Simulation summary

[AM05] Mo2Nb in #164, (10-10)-oriented surface, 7.9 Å film: computed band gap = 0.00 eV
[LDA] yttrium oxide iodide in #129, 2D slab, 1 layer (remark: doubtful: it includes the strain energy of another functional's geometry): energy of formation = -3.14 eV/atom
[PBEsol] α-tungstic oxide in #129: volume = 13.9 Å³/atom; vs measured: volume 13.83 Å³/atom (diffraction)
[PBE+D3(BJ)] 1T-HfSe2 in P-3m1, Nb substituting for Hf, 1 in 9: lattice constant a = 3.683 Å, lattice constant c = 6.124 Å, mean distance from the doped site to its 6 nearest neighbours = 2.620 Å, change in volume per atom = -2.419 %
[PBE] palladium diselenide in #205, arsenic-on-selenium substitution, 1 in 16: lattice constant a = 6.259 Å, mean distance from the doped site to its 4 nearest neighbours = 2.543 Å, change in volume per atom = -0.513 %
[PBE] MoRb4S4 in #215: lattice constant a = 6.761 Å, density = 3.042 g/cm³, mean distance to the nearest neighbour = 2.791 Å, mean distance from S to its nearest neighbour = 2.324 Å
[PBEsol] Cu2Ni3 in #139, (1 1 0)-oriented surface, 5.2 Å film: mean distance to the nearest neighbour = 2.427 Å, distance between the film's outermost nuclei = 3.512 Å, shortest distance between two atoms = 2.390 Å
[r2SCAN] beta-niobium subnitride, neutral vacancy on the nitrogen sublattice (site 2 of 2), 27-atom cell, Nb-rich (remark: doubtful: it includes the strain energy of another functional's geometry): defect formation energy = 0.79 eV
[PBEsol] SnCdPSb in #160, selenium-on-phosphorus substitution, 1 in 7: lattice constant a = 4.375 Å, lattice constant c = 21.50 Å, mean distance from the doped site to its 4 nearest neighbours = 2.720 Å, change in volume per atom = 1.410 %
[PBEsol] GaB2N3 in #44, (1 0 0)-oriented surface, 6.8 Å film: electron affinity = 3.76 eV
[HSE06@PBE] 4H-SnS2 in P63mc, sheet, 2 layers: computed smallest direct gap = 2.475 eV; vs measured: bulk SnS2 (CdI2 type, P-3m1): smallest direct gap 2.88 eV (single crystal, forbidden direct transitions, optical absorption)
[rVV10] NbTa3S8 in #164: energy of formation = -1.14 eV/atom